First-principles data

WC predicts that CaMg$_2$As$_2$ [P-3m1] has an average electron effective mass of 0.37 m₀.
DFT (PBEsol) gives ordered Sc$_{0.5}$In$_{0.5}$N [R3m] an average electron effective mass of 0.20 m₀.
DFT (PBEsol) gives zinc-blende cadmium telluride [F-43m] (ε_[001] = +1.5%, uniaxial) an average electron effective mass of 0.05 m₀. When unstrained CdTe (zincblende, F-43m) is measured, the electron mass is 0.1 m_e (300 K).
WC predicts that ZrNiGe half-Heusler has an average electron effective mass of 0.66 m₀.
DFT (PBE) predicts that 3C-silicon carbide [F-43m] (P = 6 GPa) has an average electron effective mass of 0.29 m₀. In the lab, SiC (zincblende, F-43m) at ambient pressure shows an electron mass of 0.31 m_e.
AM05 gives CuAu-ordered Ga$_{0.5}$Al$_{0.5}$As (ε_[001] = +0.8%, uniaxial) (remark: doubtful) an average electron effective mass of 0.08 m₀.
revPBE gives In$_2$AlN$_3$ [P-3m1] (ε_[0001] = -1.2%, uniaxial) an average electron effective mass of 0.21 m₀.
GFN1-xTB (tight binding) gives boron nitride [Fmm2] (P = 4 GPa) an average electron effective mass of 0.86 m₀.
DFT (PBEsol) gives SrAlGeH [P3m1] (+1% biaxial strain in the (0001) plane) an average electron effective mass of 0.22 m₀.
DFT (PBEsol) gives potassium lanthanum sulfide [R-3m] an average electron effective mass of 0.66 m₀.
DFT (PBE) gives B2AsSb [R3m] (+3% uniaxial strain along [0001]) an average electron effective mass of 0.31 m₀.
PBE+rVV10L gives tetragonal rutile tin dioxide (-2.4% (001) biaxial strain) an average electron effective mass of 0.18 m₀. Experiment gives unstrained SnO2 (P42/mnm) an electron mass of 0.3 m_e (density-of-states).
DFT (PBE) predicts that zinc-blende ZnS (P = 7.5 GPa) has an average electron effective mass of 0.19 m₀. Measurements on ZnS (F-43m) at ambient pressure find an electron mass of 0.2 m_e (infrared cyclotron resonance in pulsed fields).
r2SCAN meta-GGA gives RbS$_3$Cl [R3m] (remark: doubtful) an average electron effective mass of 2.82 m₀.
PBE+rVV10L gives zinc-blende GaP [F-43m] (+1.5% biaxial strain in the (001) plane) (remark: doubtful: the k-points may have missed a band edge, or a crossing of bands) an average electron effective mass of 0.32 m₀. Measurements on unstrained GaP (zincblende, F-43m) find an electron mass of 0.35 m_e (X minimum).
DFT (PBE) predicts that BaSrCl4 [P4/mmm] has an average electron effective mass of 0.49 m₀.
DFT (PBEsol) gives delafossite CuAlO2 [R-3m] (+0.75% uniaxial strain along [11-20]) an average electron effective mass of 0.68 m₀.
DFT (PBEsol) gives vacancy-ordered double perovskite cesium tin(IV) chloride (P = 6 GPa) an average electron effective mass of 0.35 m₀.
DFT (PBEsol) gives rock-salt PbSe [Fm-3m] (+1.5% biaxial strain in the (001) plane) (remark: doubtful: the gap is so narrow that the bands may be inverted) an average electron effective mass of 0.11 m₀. When unstrained PbSe (Fm-3m) is measured, the electron mass is 0.07 m_e (300 K).
GFN1-xTB (tight binding) gives cubic boron arsenide [F-43m] (+1.2% (111) biaxial strain) an average electron effective mass of 0.36 m₀.
DFT-LDA gives Cs3KH4 [Pm-3m] an average electron effective mass of 0.49 m₀.
mBJ gives rock-salt barium telluride [Fm-3m] (-1% (110) biaxial strain) (remark: doubtful) an average electron effective mass of 0.42 m₀.
DFT (PBEsol) gives LiBaAs [P-6m2] (P = 1 GPa) an average electron effective mass of 0.12 m₀.
r2SCAN meta-GGA gives ordered Sc$_{0.25}$Ga$_{0.5}$Al$_{0.25}$N [Cmmm] an average electron effective mass of 0.22 m₀.
DFT (PBEsol) predicts that ScAgSe$_2$ [P-3m1] (+0.75% (0001) biaxial strain) has an average electron effective mass of 0.44 m₀.
DFT-LDA predicts that antifluorite lithium oxide (P = 5 GPa) has an average electron effective mass of 0.50 m₀.
r2SCAN meta-GGA gives rock-salt calcium telluride [Fm-3m] (P = 1 GPa) an average electron effective mass of 0.36 m₀.
GLLB-SC gives Ge2STe [R3m] an average electron effective mass of 0.32 m₀.
LDA+U predicts that magnesium orthosilicate [Fd-3m] has an average electron effective mass of 0.41 m₀.
rSCAN gives AlB$_2$N$_2$P [I-4m2] an average electron effective mass of 0.36 m₀.
PW91 predicts that zinc-blende ZnSe [F-43m] (+2.25% biaxial strain in the (001) plane) has an average electron effective mass of 0.08 m₀. When unstrained ZnSe (F-43m) is measured, the electron mass is 0.14 m_e (298 K).
DFT (PBE) predicts that zinc silicon nitride [P3m1] (+2% (10-10) biaxial strain) has an average electron effective mass of 0.19 m₀.